Computed values

SrP2O6 (space group C2) / r2SCAN meta-GGA / density 3.16 g/cm³ / cohesive energy 5.52 eV/atom; vs experimental value: SrP2O6 (amorphous): density 3.15 g/cm³ (melt-quenched glass)
BiLiK2 (space group P6/mmm) / r2SCAN meta-GGA / formation energy -0.46 eV per atom
CrNiPr2O6 (space group P21/c) / r2SCAN+U / density 6.95 g/cm³ / energy above competing phases -10 meV/atom
Mn2SrN2 (space group P-3m1) / r2SCAN meta-GGA / largest atomic moment 3.45 μB / magnetisation 0.00 T / lead of parallel spins over the best other order -619 meV per magnetic atom
CaLi2 (space group P6/mmm) / r2SCAN meta-GGA / volume 29.6 Å³ per atom; vs experimental value: CaLi2 (Fd-3m): volume 28.94 Å³/atom (diffraction)
BaY2F8 (space group C2/m) / r2SCAN+rVV10 / calculated band gap 7.94 eV
NiCa4O5 (space group R-3m) / r2SCAN+U / lead of parallel spins over the best other order -1 meV per magnetic atom
Sr2KNCl2 (space group P-3m1) / r2SCAN meta-GGA / calculated least direct gap 2.32 eV
Pt2Ni3Co3Mn8 (space group Pm-3m) / r2SCAN meta-GGA / formation energy -0.35 eV per atom
Ti2ThN4 (space group P212121) / r2SCAN meta-GGA / volume 14.0 Å³ per atom
Mn5Ca2O8 (space group I4/mmm) / r2SCAN+U / largest atomic moment 4.29 μB / lead of parallel spins over the best other order -31 meV per magnetic atom
Na2Fe2SeS3 (space group P21) / r2SCAN meta-GGA / magnetic moment 0.00 μB per atom
ruarsite (RuAsS) (space group P21/c) / HSE06 hybrid DFT / calculated least direct gap 2.11 eV
Dion–Jacobson layered perovskite Nb2LaCsO7 / HSE06 hybrid DFT / calculated band gap 3.07 eV
CaLiF3 (space group Pnma), start: r²SCAN / GW (G₀W₀@r2SCAN) / calculated band gap 12.76 eV
NaTaWO6 (space group Ima2) / DD-r2SCANH with spin-orbit coupling / calculated band gap 5.54 eV
K4Ni3Mn5O18 (space group P1) / r2SCAN+U (remark: the magnetic order is undecided) / largest atomic moment 2.50 μB / magnetisation 0.09 T / lead of parallel spins over the best other order -12 meV per magnetic atom
VZn2Li3N4 (space group C2) / DFT (PBEsol) / density 4.31 g/cm³
Ni2CoRe (space group Pmmn), spin-unpolarized / r2SCAN meta-GGA / volume 11.2 Å³ per atom
ZnCdCl4 (space group P2/c) / r2SCAN+rVV10 / volume 22.8 Å³ per atom
Mn2CrLi2As3 (space group R-3m) / r2SCAN meta-GGA / largest atomic moment 4.02 μB / magnetisation 0.00 T / lead of parallel spins over the best other order -144.3 meV per magnetic atom
HfBiKS4 (space group Pmma) / r2SCAN meta-GGA / magnetic moment 0.00 μB per atom
ScMnLi2O4 (space group P-1) / r2SCAN meta-GGA / density 3.92 g/cm³ / energy above competing phases 119 meV/atom / cohesive energy 5.32 eV/atom
Mn2SrBaAs4 (space group Amm2) / r2SCAN meta-GGA / largest atomic moment 3.97 μB / magnetisation 0.00 T / lead of parallel spins over the best other order -435 meV per magnetic atom
SnHgK2 (space group Cmcm) / DFT (PBE) / formation energy -0.27 eV per atom
Y2Ga3Ge (space group Pmm2) / r2SCAN meta-GGA / density 6.19 g/cm³ / energy above competing phases -6 meV/atom / cohesive energy 4.20 eV/atom / states at Fermi level 0.29 per eV per atom
NbTi5O12 (space group C2/m) / r2SCAN meta-GGA (remark: the magnetic order is undecided) / magnetic moment 0.05 μB per atom
CaNiIr4 (space group P-6m2) / r2SCAN meta-GGA / formation energy -0.16 eV per atom
GaNi2Y (space group P63/mmc) / r2SCAN meta-GGA / formation energy -0.55 eV per atom
SnCdPt4Na4 (space group C2) / r2SCAN meta-GGA / density 8.32 g/cm³ / cohesive energy 3.47 eV/atom / states at Fermi level 0.35 per eV per atom
LiRbCl2 (space group I4/mcm) / r2SCAN+rVV10 / magnetic moment 0.00 μB per atom
Be2NbN3 (space group P-3m1) / r2SCAN meta-GGA / formation energy -0.97 eV per atom